Calculated properties

Crystal & Space group & Case & Method & Formation energy [eV per atom] & observed \\
\hline
Eu2NiRh & Amm2 & - & r²SCAN & -0.3 & - \\
CaClF & Pnma & - & GGA-PBE & -3.2 & - \\
TlSc2AsS2 & P-3m1 & - & rev-vdW-DF2 & -1.5 & - \\
Ruddlesden-Popper Sr2TiO4 & I4/mmm & - & GGA-PBE & -3.0 & formation enthalpy -2288 kJ/mol (298 K, Kubaschewski's thermochemical tables) \\
LaAcAg2Sb4 & Cm & - & r2SCAN+rVV10 & -0.8 & - \\
Na2ZnGeO4 & I-42m & - & r²SCAN & -1.8 & - \\
UCo2Ge2 & C2/m & - & r²SCAN & -0.3 & - \\
Ta4ReNi4Os & P4/mmm & - & GGA-PBE & -0.3 & - \\
Li2ZnCl4 & I-42m & - & r2SCAN+rVV10 & -1.8 & - \\
cubic perovskite CsYbF3 & - & - & r²SCAN & -3.6 & - \\
KOs2O5F & I4_1md & - & r2SCAN+rVV10 & -1.5 & - \\
Hf3Zr2CoSb3 & P63/mcm & - & r2SCAN+rVV10 & -0.6 & - \\
ThPtGe & P-62m & - & r²SCAN & -1.0 & - \\
LaOF & Pnma & - & r²SCAN & -4.1 & LaOF (R-3m): formation enthalpy -1211 kJ/mol (powder, 298 K, oxide melt drop solution calorimetry) \\
InBiPo3 & R3m & - & r2SCAN+rVV10 & -0.2 & - \\
Pr5Si3O12N & P6_3/m & - & r²SCAN & -3.3 & - \\
YNiBeSi2 & I-4m2 & - & r²SCAN & -0.7 & - \\
NaCl-type PrAs & - & - & GGA-PBE & -1.5 & formation enthalpy -73.4 kcal/mol, or -1.59 eV/atom (NaCl structure) \\
Tl2OF2 & Pnma & - & r²SCAN & -1.5 & - \\
Hg3Se2Cl2 & I2_13 & - & HSE06+D3 & -0.6 & - \\
LiOH·H2O & Pmc21 & - & r2SCAN+rVV10 & -1.4 & LiOH(H2O) (C2/m): formation enthalpy -790.5 kJ/mol, or -1.365 eV/atom (298 K) \\
Ni3TeO6 & R-3 & - & r2SCANh & -1.3 & Ni3TeO6 (R3): formation enthalpy -1265 kJ/mol (powder, 298 K, transpiration vapour pressure) \\
FeSbAs & P2/m & - & r²SCAN & 0.1 & - \\
GaCr2WO8 & Imm2 & - & r2SCAN+U & -2.2 & - \\
Ca2TiGeO6 & P2_1/c & - & HSE & -2.8 & - \\
KMgNbOF5 & P4mm & - & r²SCAN & -3.2 & - \\
LiZrAu2Sn2 & I-42d & - & r²SCAN & -0.5 & - \\
LuBi(BO3)2 & P-1 & - & r²SCAN & -2.7 & - \\
Na4BaO3 & Imm2 & - & r²SCAN & -1.6 & - \\
LiAlTi2O6 & R3 & - & r²SCAN & -3.2 & - \\
Cu2MgSnS4 & Pm & no spin & r²SCAN & -0.7 & - \\
RbScSe2 & C2/c & - & r2SCAN+rVV10 & -1.7 & - \\